First-principles data

Q: What does DFT-PBE give for BaPbSn2S4 (C2/m) (+1.5% biaxial strain in the (010) plane)?
A: The volume is 28.5 Å³/atom.

Task: estimate the MACE-MPA-0 (machine-learned potential) result for B1 yttrium(III) nitride.
Answer: volume 14.8 Å³/atom
In the lab, YN (Fm-3m) shows a volume of 14.50 Å³/atom (diffraction).

Task: estimate the DFT-PBE result for L12 Pd3Fe (Pm-3m).
Answer: net magnetic moment 1.06 μB/atom
In the lab, it shows a saturation moment per atom of 1 μB (Cu3Au type, approximate value).

Q: What does WC give for tetragonal bismuth oxyselenide (#139)?
A: The volume is 18.2 Å³/atom.
Measurements on it find a volume of 18.49 Å³/atom (diffraction).

Task: estimate the DFT-PBEsol result for cubic elemental thallium (#225).
Answer: volume 28.4 Å³/atom
When Tl (P63/mmc) is measured, the volume is 28.04 Å³/atom (5 K, diffraction).

Q: What does DFT-PBEsol give for monoclinic IrW3Ti4Si8 (#6) (at 4 GPa)?
A: The volume is 13.8 Å³/atom.

Task: estimate the r2SCAN+D3(BJ) result for CaB6 (Pm-3m) (-2.25% uniaxial strain along [001]).
Answer: calculated band gap 0.00 eV
In the lab, unstrained CaB6 (Pm-3m) shows a band gap of 1.0 eV (at X point, approximate, ARPES).

Q: What does PET-OMat-S (machine-learned potential) give for Co2PdNiGe4 (Pm) (-1% uniaxial strain along [010])?
A: The volume is 14.2 Å³/atom.

Q: What does DFT-PBE give for tetragonal PdTaGe (#129)?
A: The formation energy is -0.20 eV/atom.

Q: What does Stillinger-Weber (force field) give for wurtzite gallium mononitride (-1.5% (0001) biaxial strain)?
A: The energy relative to the unstrained cell is 6.690 meV/atom and the mean in-plane stress, positive in tension is -6.317 GPa.

Q: What does PBE+U give for Sr2FeVO6 (I4/m)?
A: The volume is 12.0 Å³/atom.

Q: What does DFT-PBE give for monoclinic ordered Hf0.5Zr0.5AsP (#6) ([100] axis strained uniaxially by -1.2%)?
A: The density of states within about 0.4 eV of the Fermi level is 0.179 states/eV per atom, the energy relative to the unstrained cell is 1.512 meV/atom and the uniaxial stress, positive in tension is -2.155 GPa.

Task: estimate the PET-OMAD-S (machine-learned potential) result for GeSi3C3Sn (R3m) (remark: without LO-TO splitting).
Answer: highest zone-center phonon frequency 810 cm-1

Task: estimate the DFT-PBEsol result for Sr4ZrO6 (R-3c).
Answer: density 5.263 g/cm³, mean distance to the nearest neighbour 2.266 Å, lattice constant a 9.872 Å, lattice constant c 12.06 Å and mean distance from the Sr site to its first shell of neighbours 2.649 Å

Q: What does PET-OMat-S (machine-learned potential) give for hexagonal ordered Si1.5Ge0.5C (#186)?
A: The volume is 13.2 Å³/atom.

Q: What does MACE-MPA-0 (machine-learned potential) give for trigonal Al2Mo3TiC2 (#156) ([0001] axis strained uniaxially by -1%)?
A: The volume is 13.3 Å³/atom.

Task: estimate the EAM (force field) result for tetragonal Cu2NiAg (#99).
Answer: lowest optical phonon at the zone centre (negative if imaginary) 91.18 cm⁻¹

Q: What does HSE06@PBE give for Rb4P3Br3 (Cm)?
A: The calculated band gap is 2.76 eV.

Task: estimate the LAK result for rhombohedral ordered CoGe0.25Si0.75 (#146) ([11-20] axis strained uniaxially by -1%).
Answer: calculated band gap 0.00 eV

Q: What does DFT-PBEsol give for ZnTaSb2 (R3m)?
A: The calculated band gap is 0.00 eV.

Q: What does DFT-PBE give for L10 CuAu (#123) (+2% (001) biaxial strain) (remark: doubtful: the k-mesh, or the interpolation on it, may be too coarse)?
A: The energy relative to the unstrained cell is 3.681 meV/atom and the mean in-plane stress, positive in tension is 1.567 GPa.

Q: What does WC give for tetragonal NiPtSi (#119)?
A: The density of states within about 0.2 eV of the Fermi level is 0.500 states/eV per atom and the mean Fermi velocity is 5.729 10⁵ m/s.

Q: What does DFT-PBE give for orthorhombic ordered Ga0.5Al0.5P (#31) (+3% (001) biaxial strain)?
A: The volume is 21.8 Å³/atom.

Task: estimate the DFT-PBEsol result for orthorhombic Li5PS4Cl2 (#38) (remark: without LO-TO splitting).
Answer: highest zone-center phonon frequency 541 cm-1